Simulation summary

| Formula | Space group | System | Functional | Remark | Result | experiment |
|---|---|---|---|---|---|---|
| Hg2I3Br | Cm | (110) surface | r²SCAN+rVV10 | - | surface energy per unit area 0.15 J/m^2 | - |
| Cd3Sc | P6_3/mmc, No. 194 | - | r²SCAN | - | atomic volume 21.1 Å^3/atom | volume 21.05 Å³/atom (diffraction) |
| InMg2N4Sb | Pmn2_1, No. 31 | N_i defect | r²SCAN | - | binding energy (BE) of one additional N atom -3.08 eV; partial atomic volume of a single added N atom 12.5 Å3; M_tot(host cell + one N atom) − M_tot(host cell) 1 Bohr magnetons | - |
| Br6In2Sn | P2_1/c, No. 14 | - | r²SCAN+rVV10 | - | ΔHf -0.82 eV atom⁻¹ | - |
| (100) spinel CdLu2Se4 surface | - | - | r²SCAN | - | surface energy per unit area 0.60 J/m^2 | - |
| Ca3Ga2O12Si3 garnet | - | - | r²SCAN | - | ΔHf -3.00 eV atom⁻¹ | - |
| BeCu2S4Si | I-4, No. 82 | elements: metals | HSE | - | lowest formation energy of an AB + BA antisite defect pair 0.70 eV | - |
| Al3NZr5 | P6_3/mcm, No. 193 | N_i defect | r²SCAN | in a cell of 18 atoms | binding energy (BE) of one additional N atom 2.12 eV; partial atomic volume of a single added N atom 1.0 Å3 | - |
| In3Sb3Sc10 | P-62m, No. 189 | neutral V_Sc defect | r²SCAN | - | change in total cell magnetization due to one vacancy 0.04 Bohr magnetons | - |
| (10-14) CaO2V surface | R-3m, No. 166 | - | r²SCAN | - | adsorption energy for NH3 bound to a cationic metal or metalloid centre -0.77 eV | - |
| O9SrV4 | P4/n, No. 85 | - | r²SCANh | - | maximum magnetic moment on an individual atom 0.69 Bohr magnetons; magnetization 0.00 T; energy change from FM to the most stable non-FM ordering -5 meV per magnetic atom | - |
| orthorhombic GeSr2 | - | - | the study of doping limits (r²SCAN, against HSE06's band edges) | - | n-type doping limit below the conduction band minimum -0.61 eV; EF − EV at the p-type doping limit -0.29 eV; larger of the n-type and p-type doping limits -0.29 eV | - |
| K2NiO2 | I4/mmm, No. 139 | - | r²SCAN+U | - | surface oxygen vacancy formation energy 4.49 eV | - |
| O4STe | Cc, No. 9 | Mn_Te defect | the study of a defect (r²SCAN, along one configuration coordinate) | - | full width at half height of the defect luminescence band at 300 K 0.77 eV; defect electron-phonon coupling strength (Huang-Rhys S) 21.0 | - |
| (310) GaPdZr4 surface | I422, No. 97 | - | r²SCAN | - | surface energy per unit area 1.82 J/m^2 | - |
| SrCrO4 | I41/a | - | HSE | - | calculated electronic band gap 3.85 eV | SrCrO4 (P21/c): band gap 2.44 eV |
| B12Lu | Fm-3m, No. 225 | - | r²SCAN | - | net spin moment 0.00 μB per atom | - |
| Ag3Pd6Te | P2_1/m, No. 11 | B_i defect | r²SCAN | - | binding energy (BE) of one additional B atom 0.40 eV; partial atomic volume of a single added B atom 9.6 Å3; M_tot(host cell + one B atom) − M_tot(host cell) 0.00 Bohr magnetons | - |
| 2H-BaNiO3 | P63/mmc | - | r²SCAN+U | - | interstitial lithium storage capacity 107 mAh/g | - |
| ScNb3(PO4)6 | R3 | - | HSE | - | calculated minimum direct band gap 4.64 eV | - |
| Heusler Co2MnSi | - | - | r²SCAN | - | volumetric mass density 7.66 g/cm³; signed distance to the hull of all other phases (positive above) -72 meV atom⁻¹; cohesive energy Ec 4.83 eV atom⁻¹; DOS at EF 0.28 per eV per atom | - |
| Mg5SeTe4 | P3m1, No. 156 | Li_Mg defect | r²SCAN+rVV10, against HSE06's band edges | - | ionization energy of the deepest defect level, measured from the nearer band edge 0.58 eV; acceptor CTL w.r.t. VBM 0.58 eV | - |
| Bi2SrTe4 | Pnma, No. 62 | - | HSE | - | calculated minimum direct band gap 1.37 eV | - |
| N3Sc2Y | C2/m, No. 12 | - | derived from HSE06, and from the study of doping limits (r²SCAN, against HSE06's band edges) | - | Fermi energy range ΔEF between the two doping limits 3.08 eV | - |
| O3SeSr | Pnma, No. 62 | - | r²SCAN | - | atomic volume 15.3 Å^3/atom | O3SeSr (P21/m): volume 15.29 Å³/atom (295 K, diffraction) |
| Cu2GaSe2S | Cc | - | r²SCAN | - | volumetric mass density 5.30 g/cm³; signed distance to the hull of all other phases (positive above) 0 meV atom⁻¹; cohesive energy Ec 3.61 eV atom⁻¹; DOS at EF 0.50 per eV per atom | - |
| (001) Dy4RuTe surface | Pnma, No. 62 | - | r²SCAN | - | WF 3.06 eV | - |
| monoclinic GeP | - | Al_i defect | a hydrogen-like model (on r²SCAN+rVV10's band mass) | a hydrogen-like estimate | position of the defect's donor level below E_CBM 0.04 eV; ionization energy of the deepest defect level, measured from the nearer band edge 0.04 eV | - |
| Pb3ZrTi2O9 | Pmm2 | N on O's site | r²SCAN, against HSE06's band edges | - | position of the defect's donor level below E_CBM 2.45 eV; acceptor CTL w.r.t. VBM 0.94 eV; ionization energy of the deepest defect level, measured from the nearer band edge 0.94 eV; defect emission peak energy 1.99 eV; classical energy barrier to non-radiative capture at the defect 1.26 eV | - |
| Cu2O5Y2 | Pna2_1, No. 33 | - | r²SCAN+U | - | ΔHf -2.54 eV atom⁻¹ | formation enthalpy -2210 kJ/mol, or -2.545 eV/atom (powder, 298.15 K) |
| double perovskite BiCl6Cs2Cu | - | - | r²SCAN+rVV10 | - | volumetric mass density 4.42 g/cm³; signed distance to the hull of all other phases (positive above) 3 meV atom⁻¹; cohesive energy Ec 3.22 eV atom⁻¹ | - |
| (01-12) CZr2 surface | P-3m1, No. 164 | - | r²SCAN | - | WF 3.26 eV | - |